DFT results

ordered AgCd0.5Zn1.5GaS4 (space group P1), P = 8 GPa | revPBE0 | computed band gap Eg: 3.80 eV
Nb2BaO6 (space group Pmma), biaxially strained by -0.8% in the (010) plane | r2SCAN | maximum distance from Ba to its first-shell neighbors: 2.830 Å | out-of-plane strain normal to (010): 0.194 %
IrRuMoO6 (space group P-3m1), ordered, space group P-3m1, 0% unlike pairs | r2SCAN | cell volume per atom: 9.7 A^3/atom
C5H13N3O3 (space group P-1) | r²SCAN+rVV10 | cell volume per atom: 8.6 A^3/atom; vs lab value: volume 9.02 Å³/atom (120 K, diffraction)